Calculated properties

Q: What does GGA-PBEsol give for the (0 0 1) surface plane of RuNiGe$_2$ (ruthenium nickel germanide) in P2$_1$/m (18.9 Å film)?
A: The mean distance to the nearest neighbour is 2.380 Å, the distance between the film's outermost nuclei is 17.95 Å and the shortest distance between two atoms is 2.325 Å.

Q: What does GGA-PBE give for the (11-20) surface of MgScAlO4 in R3m (6.5 Å film)?
A: The ionization energy is 5.8 eV.

Q: What does DFT-LDA give for ZrPt$_3$Si$_4$ (zirconium platinum silicide) in Pm?
A: The density of states within about 0.4 eV of the Fermi level is 0.472 states/eV per atom.

Task: estimate the GGA-PBEsol result for the (010) surface of Ni2GeSi in Pmc21 (11.2 Å film).
Answer: mean distance to the nearest neighbour 2.283 Å, distance between the film's outermost nuclei 9.806 Å and shortest distance between two atoms 2.218 Å

Task: estimate the GGA-PBE result for ordered Mg$_{0.5}$Zn$_{0.5}$Ge$_2$O$_5$ in Amm2.
Answer: transverse speed of sound in a polycrystal 3.638 km/s and elastic Debye temperature 543.6 K

Task: estimate the PBE0+D3(BJ) result for Al$_4$In$_4$ScY$_3$N$_{12}$ in P3m1.
Answer: calculated band gap 3.4 eV

Task: estimate the PET-MAD-S 1.6 (machine-learned potential) result for the (110) surface of SnGeTe2 in P4/mmm (9.2 Å film).
Answer: surface energy 0.3 J/m²

Q: What does r²SCAN give for MgZn$_5$O$_6$ (magnesium zinc oxide) in R3?
A: The calculated widest gap near the Fermi level is 1.657 eV and the calculated gap between filled and empty levels is 1.657 eV.

Q: What does HSE06@PBE give for a 2D slab of Janus SnSSe (3 layers) (remark: doubtful)?
A: The ionization energy is 6.8 eV.

Q: What does r²SCAN+rVV10 give for MoZrSe$_2$Te$_2$ in Pm?
A: The density of states within about 0.4 eV of the Fermi level is 0.482 states/eV per atom.

Task: estimate the MS2 result for ordered Ge$_{0.5}$Si$_{0.5}$O$_2$(0 1 0) surface in P2$_1$2$_1$2 (9.4 Å film).
Answer: ionization energy 7.6 eV

Task: estimate the GGA-PBE result for Ti$_{Bi}$ in Bi$_2$O$_2$Se (bismuth oxyselenide) in I4/mmm (1 in 10).
Answer: largest spin moment on one atom 0.603 μB

Task: estimate the GGA-PBE result for the (110) surface of rock-salt ZrN in Fm-3m (9.7 Å film).
Answer: density of states within about 0.2 eV of the Fermi level 0.352 states/eV per atom

Q: What does revPBE give for ZrWS2 in Pmm2?
A: The density of states within about 0.4 eV of the Fermi level is 0.541 states/eV per atom.

When undoped Sn3N4 (γ, spinel, Fd-3m) is measured, the band gap is 1.55 eV.
Q: What does HSEsol give for C$_{N}$ (site 2 of 2) in β-tin(IV) nitride in P6$_3$/m (1 in 16)?
A: The calculated widest gap near the Fermi level is 1.159 eV, the calculated gap between filled and empty levels is 1.159 eV, the net spin moment of the cell is 1 μB and the largest spin moment on one atom is 0.547 μB.

Q: What does PW91 give for TiNi$_4$As$_2$ (titanium nickel arsenide) in P4$_2$/mnm?
A: The density of states within about 0.4 eV of the Fermi level is 0.806 states/eV per atom.

Task: estimate the rVV10 result for Mo4SSe7 in P3m1.
Answer: calculated widest gap near the Fermi level 0.554 eV and calculated gap between filled and empty levels 0.554 eV

Task: estimate the GFN1-xTB (tight binding) result for neutral Si$_{i}$ in ZrSi$_2$N$_4$ in Pm (28-atom cell).
Answer: calculated gap between filled and empty levels 0.099 eV

When SrB6 (Pm-3m) is measured, the work function is 2.67 eV (Richardson constant 0.14 A/cm2K2).
Task: estimate the GGA-PBEsol result for the (1 1 0) surface plane of SrB$_6$ (strontium hexaboride) in Pm-3m (14.7 Å film).
Answer: work function 5.0 eV

Task: estimate the GGA-PBEsol result for the (0 1 0) surface plane of TiVSi$_4$ (titanium vanadium silicide) in Amm2 (6.9 Å film).
Answer: density of states within about 0.2 eV of the Fermi level 0.525 states/eV per atom

Q: What does GGA-PBEsol give for BaSrZrTiO6 in F-43m?
A: The volume is 13 Å³ per atom.

Task: estimate the GGA-PBE result for alpha-magnesium hydride(0 0 1) surface (9.0 Å film).
Answer: distance between the film's outermost nuclei 7.760 Å and shortest distance between two atoms 1.834 Å

Task: estimate the MACE-MPA-0+D3(BJ) (machine-learned potential) result for a 2D slab of CrBr$_2$ (chromium dibromide) in C2/m (4 layers) (remark: not the ground state).
Answer: cleavage energy 0.3 J/m²

Task: estimate the PBE+D3(BJ) result for Sc substituting for W (site 2 of 2) in W3MoS8 in P-6m2 (1 in 12).
Answer: lattice constant a 3.176 Å, lattice constant c 24.07 Å, mean distance from the doped site to its 6 nearest neighbours 2.467 Å and change in volume per atom 0.711 %

Task: estimate the HSE result for ordered Hf$_{0.5}$Zr$_{0.5}$Br$_4$ in P2 (remark: doubtful: it includes the strain energy of another functional's geometry).
Answer: energy of mixing from ZrBr4 and HfBr4 in the P2/c structure 0.110 meV/atom

Task: estimate the PET-OMat-S (machine-learned potential) result for the (11-20) surface of AuCrO2 in R-3m (4.6 Å film).
Answer: surface energy 1.3 J/m²

In the lab, CdS (P63mc) shows a volume of 25.12 Å³/atom (diffraction).
Q: What does GGA-PBEsol give for wurtzite cadmium sulphide?
A: The volume is 25 Å³ per atom.

Q: What does rSCAN give for Ag substituting for Zn in zinc blende ZnS in F-43m (25% Ag) (remark: doubtful)?
A: The net spin moment of the cell is 0.309 μB and the largest spin moment on one atom is 0.071 μB.

Measurements on bulk CaCl2 (Pnnm) find a band gap of 10.5 eV (single crystal, XPS and quantum yield).
Task: estimate the HSE06@PBE result for the (3 1 1) surface plane of CaCl$_2$ (calcium chloride) in Fm-3m (10.0 Å film).
Answer: calculated smallest direct gap 6.646 eV

In the lab, TaSi2 (P6422) shows a volume of 14.47 Å³/atom (diffraction).
Task: estimate the SevenNet-0 (machine-learned potential) result for hexagonal tantalum disilicide.
Answer: volume 15 Å³ per atom

Task: estimate the vdW-DF-cx result for the (1 0 0) surface plane of PtNiGe$_2$ (platinum nickel germanide) in Pmn2$_1$ (7.2 Å film).
Answer: work function 4.8 eV

Q: What does GGA-PBEsol give for PdPtTe$_2$ (palladium platinum telluride) in P-3m1?
A: The elastic constant C33 is 183.6 GPa, the elastic constant C44 is 18.81 GPa, the Poisson's ratio (Hill average) is 0.415, the longitudinal speed of sound in a polycrystal is 3.776 km/s, the transverse speed of sound in a polycrystal is 1.438 km/s and the elastic Debye temperature is 175.5 K.